Compound & Space group & Case & experiment & Theory & Remark & Result \\
\hline
6R-tantalum disulphide & #160 & -0.8% uniaxial strain along [1-100] & - & rev-vdW-DF2 & - & theoretical E$_{gap}$ 0.00 eV \\
barium borophosphate & #154 & - & - & DFT-LDA & - & formation energy from the elements -3.08 eV atom⁻¹ \\
YAgPb & #194 & - & - & SevenNet-0 (machine-learned potential) & doubtful: it relaxed to a cell whose proportions differ from the given one's by over 8%; without LO-TO splitting & highest Γ-point phonon frequency 141 cm⁻¹ \\
InAl$_{3}$AsSb$_{3}$ & #25 & - & - & SOGGA11 & - & formation energy from the elements -0.20 eV atom⁻¹ \\
molybdenum & #191 & - & Mo (Im-3m): volume 15.58 Å³/atom (diffraction) & DFT-LDA & - & cell volume per atom 15.4 A^3/atom \\
diindium selenide & #12 & - & - & r²SCAN & doubtful: it includes the strain energy of another functional's geometry & formation energy from the elements -0.37 eV atom⁻¹ \\
H$_{4}$MnBi$_{3}$NS$_{6}$ & #146 & - & - & GGA-PBEsol & - & net magnetic moment μ 0.33 μB per atom \\
CaCdNb$_{4}$O$_{12}$ & #12 & -1.5% uniaxial strain along [010] & - & PET-OMAD-S (machine-learned potential) & - & cell volume per atom 12.8 A^3/atom \\
B2PN & Cmm2 & Pmm2 order with 67% unlike pairs & - & DFT-LDA & doubtful: it includes the strain energy of another functional's geometry & energy relative to the Amm2 ordering 12.53 meV per atom \\
Ag$_{15}$P$_{4}$S$_{16}$Cl$_{3}$ & #220 & - & a = 14.838 Å (diffraction) & HSE & - & lattice parameter a 15.02 Å; theoretical density 4.632 g cm⁻³; nearest-neighbor distance averaged over all atoms 2.298 Å; minimum first-shell coordination distance d$_{min}$ of Cl 2.647 Å; d$_{max}$ from Cl to its first coordination shell 2.647 Å \\
iron palladium & #51 & - & - & MACE-MPA-0 (machine-learned potential) & - & cell volume per atom 14.0 A^3/atom \\
W$_{5}$Ir & #65 & - & - & HSE & - & theoretical E$_{gap}$ 0.00 eV \\
ZrNbSe$_{4}$ & #10 & - & - & vdW-DF & - & theoretical E$_{gap}$ 0.00 eV \\
Co5Ga6 & Immm & - & - & r²SCAN & - & cell volume per atom 12.2 A^3/atom \\
Hf$_{6}$IrGa$_{2}$ & #189 & at 8 GPa & - & HSE & - & density of states within about 0.2 eV of the Fermi energy 0.685 states/eV per atom \\
PbH$_{3}$BrClF & #62 & - & - & r2SCAN+D3(BJ) & - & cell volume per atom 21.0 A^3/atom \\
NbCu$_{2}$CoAl$_{2}$ & #51 & +1% uniaxial strain along [010] & - & r2SCAN+rVV10 & - & density of states within about 0.4 eV of the Fermi energy 0.538 states/eV per atom; E$_{strained}$ − E$_{unstrained}$ 0.494 meV per atom; uniaxial normal stress (compression negative) 0.770 GPa \\
GaAl$_{2}$Bi$_{3}$ & #156 & - & - & GGA-PBEsol & - & bulk modulus B 43 GPa \\
MnFe$_{6}$ & #12 & - & - & HSE & not the ground state; doubtful: it relaxed to a cell whose proportions differ from the given one's by over 8% & formation energy from the elements 0.08 eV atom⁻¹ \\
W3Nb & Cmcm & on the lattice of Ta3Nb & - & DFT-LDA & doubtful & density of states within about 0.2 eV of the Fermi energy 0.390 states/eV per atom \\
Ba$_{3}$SrAu$_{2}$O & #12 & -1% uniaxial strain along [010] & - & r²SCAN & - & density of states within about 0.2 eV of the Fermi energy 0.748 states/eV per atom; E$_{strained}$ − E$_{unstrained}$ 0.454 meV per atom; uniaxial normal stress (compression negative) -0.322 GPa \\
C$_{6}$H$_{4}$F$_{8}$N$_{2}$O$_{6}$ & #2 & at 1 GPa & - & r2SCAN+D3(BJ) & doubtful & electron band mass 7.33 m_0 \\
Pd$_{4}$CuIn$_{5}$ & #156 & -2% biaxial strain in the (0001) plane & - & DFT-LDA & - & density of states within about 0.2 eV of the Fermi energy 0.434 states/eV per atom \\
AgCd$_{2}$GaS$_{2}$Se$_{2}$ & #8 & - & - & HSEsol & - & theoretical E$_{g}$^dir 0.872 eV \\
Y$_{2}$ScAlO$_{6}$ & #148 & - & - & SevenNet-l3i5 (machine-learned potential) & - & formation energy from the elements -3.36 eV atom⁻¹ \\
BeCdHgSe$_{3}$ & #8 & - & - & B3LYP & - & theoretical E$_{gap}$ 1.77 eV \\
MnPtP & #129 & - & - & MACE-MPA-0 (machine-learned potential) & - & cell volume per atom 14.7 A^3/atom \\
CoPt$_{2}$ & #139 & on the lattice of CoCu2 & - & r²SCAN & - & density of states within about 0.2 eV of the Fermi energy 0.645 states/eV per atom; average v$_{F}$ 6.099 10⁵ m/s; spin polarisation of the electronic states near the Fermi level -37.01 %; largest local magnetic moment (spin contribution) 1.862 μB \\
Sn$_{4}$GePb$_{3}$ & #156 & - & - & MACE-MPA-0 (machine-learned potential) & - & formation energy from the elements 0.14 eV atom⁻¹ \\
Ca$_{4}$Sb$_{2}$S & #122 & - & - & HSE & - & lattice parameter a 9.154 Å; c-axis length 9.526 Å; theoretical density 3.627 g cm⁻³; nearest-neighbor distance averaged over all atoms 2.976 Å; minimum first-shell coordination distance d$_{min}$ of S 2.940 Å; d$_{max}$ from S to its first coordination shell 2.940 Å \\
Ag$_{2}$S$_{3}$ & #71 & - & - & rev-vdW-DF2 & - & theoretical E$_{gap}$ 0.00 eV \\
CF$_{5}$NS$_{2}$ & #2 & - & - & HSE06+D3 & - & theoretical E$_{gap}$ 4.77 eV \\